Calculated properties

## GaNbS2Se2 (Pm)
SevenNet-l3i5+D3(BJ) (machine-learned potential) results
volume per atom: 20.4 A^3/atom

## PtCuAl2 (P4mm), Au at the Pt position, on 1 of 8 sublattice sites
BLYP results
density of states N(E) averaged over approximately EF ± 0.4 eV: 0.321 states/eV per atom

## SnGe7 (I-42m), Mn at the Sn position, on 1 of 4 sublattice sites
DFT-LDA results
remark: doubtful: the moment doesn't fit the electron count, so bands are partly filled on this k-mesh
total magnetization of the cell: 3.144 μB
largest single-site spin moment (m_max): 3.644 μB

## Ni4AuCuSn2 (R-3m), Fe substituting for Ni (next to 1 Au, 3 Cu, 6 Ni and 4 Sn), 25% Fe
r²SCAN results
density of states N(E) averaged over approximately EF ± 0.4 eV: 0.612 states/eV per atom
spin polarisation near the Fermi level: -29.73 %
total magnetization of the cell: 2.593 μB
largest single-site spin moment (m_max): 2.626 μB

## SrSi2 (P4332)
r²SCAN results
volume per atom: 23.3 A^3/atom
measured: volume 23.04 Å³/atom (diffraction)

## Pb5SSe2Te2 (R3m), (010) face, slab thickness = 8.8 Å
GGA-PBE results
computed direct band gap: 1.100 eV

## orthorhombic KCNS
r2SCAN+rVV10 results
formation enthalpy: -0.59 eV/atom
measured: formation enthalpy -200.2 kJ/mol, or -0.5187 eV/atom (298 K)

## HfZrSi4 (F222)
r²SCAN results
density of states N(E) averaged over approximately EF ± 0.4 eV: 0.302 states/eV per atom

## ThNi2P2 (P4/nmm), (100) face, slab thickness = 4.1 Å
MACE-MPA-0 (machine-learned potential) results
surface energy: 1.14 J/m²

## NASICON-type PbTi4P6O24, neutral vacancy on the Ti sublattice (site 2 of 2), 35 atoms/cell
revPBE results
total magnetization of the cell: 4 μB
largest single-site spin moment (m_max): 0.565 μB

## Cs3OI (P63/mmc)
GGA-PBE results
average electronic part of the relative permittivity: 3.378
long-wavelength index of refraction (isotropic average): 1.838

## Sc3InAlN5 (Imm2), (010) face, slab thickness = 4.5 Å
GGA-PBE results
surface energy: 0.91 J/m²

## ZrTi2PtSi4 (Pm), Al at the Si position (site 1 of 4), on 1 of 16 sublattice sites
revTPSS results
remark: doubtful: it includes the strain energy of another functional's geometry
substitutional energy: 0.27 eV

## ScGaAl2N4 (Pm), Zn at the Ga position, on 1 of 4 sublattice sites
r²SCAN results
substitutional energy: 2.72 eV

## InGa3AlPAs4 (Cm)
DFT-LDA results
remark: doubtful: it includes the strain energy of another functional's geometry
enthalpy of mixing ΔH_mix from the Imm2 end members Ga4AlPAs4 and In4AlPAs4: 7.25 meV per atom

## BaSrTiSnO6 (F-43m)
LDA (VWN) results
remark: doubtful
hole effective mass mh* harmonically averaged over directions: 1.024 mₑ